CaGa2Si2 (space group P63/mmc) was studied in HSE06 (remark: doubtful: it includes the strain energy of another functional's geometry), where its enthalpy of formation equals -0.18 eV atom⁻¹.
Within r2SCAN+SOC, ZrNbIn intermetallic (space group #107) is found to have an atomic volume of 20.8 Å³/atom.
indium vanadate (space group #216) was studied in SevenNet-0 (machine-learned potential), where its softest optical mode frequency at q = 0 (negative if unstable) equals -67.57 cm⁻¹.
Within HSE06, calcium magnesium nitride (Ca2MgN2) (space group #12) is found to have a computed minimum direct energy gap of 1.070 eV.
Within r2SCAN, Ba3SrPt2I2 (space group Pm) is found to have a S-wave velocity of the polycrystalline material of 1.340 km/s and a θD from the mean sound velocity of 134.8 K.
Within HSE06, cobalt platinum palladium silicide (Co2PtPdSi2) (space group #99) is found to have an enthalpy of formation of -0.44 eV atom⁻¹.
Within HISS+SOC, Rb2Li4PSb (space group #25) is found to have an atomic volume of 26.3 Å³/atom.
Within PBEsol, La2Pt4ZnAg3 intermetallic (space group #21) (+1% (100) biaxial strain) is found to have a computed energy gap of 0.00 eV.
As measured, unstrained BeGeN2 (Pmc21) has a band gap of 4.9 eV (powder, diffuse reflectance). Within HSE06, BeGeN2 (space group #122) (+0.8% (100) biaxial strain) is found to have a computed energy gap of 4.34 eV.
Within HISS, cadmium zinc tin oxide (CdZnSn2O6) (space group #146) is found to have a computed minimum direct energy gap of 4.344 eV.
Cd4S3Te (space group Amm2) was studied in PET-MAD-S 1.6 (machine-learned potential), where its enthalpy of formation equals -0.73 eV atom⁻¹.
Pt2Au (space group Immm) was studied in PET-OMat-S (machine-learned potential), where its atomic volume equals 16.3 Å³/atom.
Within PBEsol, TiVCSi (space group #164) is found to have a softest optical mode frequency at q = 0 (negative if unstable) of 128.5 cm⁻¹, a phonon-limited basal-plane resistivity at 300 K of 12.11 μΩ-cm, a c-axis resistivity due to electron-phonon scattering at 300 K of 32.63 μΩ-cm, a total EPC strength λ of 0.242 and a mean free path of electrons at 300 K of 10.11 nm.
Within r2SCAN, AgCdInSe3 (space group Cm) is found to have a lattice parameter a of 14.29 Å, a lattice constant b of 4.288 Å, a c of 6.158 Å, a density of 5.577 g/cc, an average nearest-neighbor distance of 2.603 Å and an angle β between the conventional lattice vectors a and c of 115.5 °.
SbSO (space group #139) ([110] axis strained uniaxially by +2%) was studied in PET-MAD-S 1.6 (machine-learned potential), where its energy difference ΔE with respect to the unstrained lattice equals 3.581 meV/atom and its uniaxial stress (+ tensile, − compressive) equals 3.315 GPa.
ordered Hg0.75Zn0.25Se (space group #160) (-1% (11-20) biaxial strain) was studied in MACE-MPA-0 (machine-learned potential), where its softest optical mode frequency at q = 0 (negative if unstable) equals 17.53 cm⁻¹.
BaAu2Zn2 intermetallic (space group #139) was studied in PET-OMAD-S (machine-learned potential) (remark: without LO-TO splitting), where its highest Γ-point phonon frequency equals 156 cm⁻¹.
Within r2SCAN, AlB2N3 (space group P3m1) (remark: without LO-TO splitting) is found to have a highest Γ-point phonon frequency of 1176 cm⁻¹.
K2NaBi intermetallic (space group #194) was studied in r2SCAN-L, where its computed energy gap equals 0.24 eV.
NiAuSn2 intermetallic (space group #164) was studied in MACE-MPA-0 (machine-learned potential), where its atomic volume equals 20.4 Å³/atom.
Within MS1, ordered CdBr0.25Cl1.75 (space group #6) (remark: doubtful: it includes the strain energy of another functional's geometry) is found to have an energy of mixing ΔE_mix (reference states: CdBr2 and CdCl2, both in space group R-3m) of 1.070 meV/atom.
La6P2SeS3 (space group C2) was studied in PBEsol, where its atomic volume equals 25.7 Å³/atom.
Within PET-MAD-S 1.6 (machine-learned potential), ordered Hg0.5Zn0.5Se (space group #8) is found to have a Hill shear modulus of 20.57 GPa, a modulus of elasticity (Hill average) of 54.66 GPa, a Poisson's ratio (Voigt–Reuss–Hill average) of 0.329, a longitudinal wave velocity of the polycrystalline aggregate of 3.449 km/s, a S-wave velocity of the polycrystalline material of 1.742 km/s and a θD from the mean sound velocity of 196.4 K.
Within B1WC, CsZnInBr2Cl4 (space group #5) (remark: doubtful: it includes the strain energy of another functional's geometry) is found to have an energy of mixing ΔE_mix (reference states: CsZnInCl6 and CsZnInBr6, both in space group P312) of -0.366 meV/atom.